- MoRhTaTi (P4mm, #99): PET-OMat-S (machine-learned potential) atomic volume 16.0 Å3/atom
- NiSi2 (Fm-3m), -1% biaxial strain in the (001) plane: r2SCAN+rVV10 atomic volume 12.9 Å3/atom; vs lab value: unstrained NiSi2 (Fm-3m): volume = 13.17 Å³/atom (diffraction)
- AgCs2F6Tl (Fm-3m, #225): SevenNet-l3i5+D3(BJ) (machine-learned potential) atomic volume 19.8 Å3/atom
- GaO2PSe2 (P1, #1): DFT (r2SCAN) atomic volume 21.3 Å3/atom
- Mg2Cd2Sn2Se5S (Cm): DFT-PBEsol atomic volume 22.6 Å3/atom
- MoNb5 (Cmmm, #65), ε_[010] = -3.6%, uniaxial: DFT (r2SCAN) atomic volume 17.5 Å3/atom
- Al2LuMgPt2 (P-3m1, #164): DFT (r2SCAN) atomic volume 17.5 Å3/atom
- Ba2S3 (Cmc2_1, #36): MS1 atomic volume 30.6 Å3/atom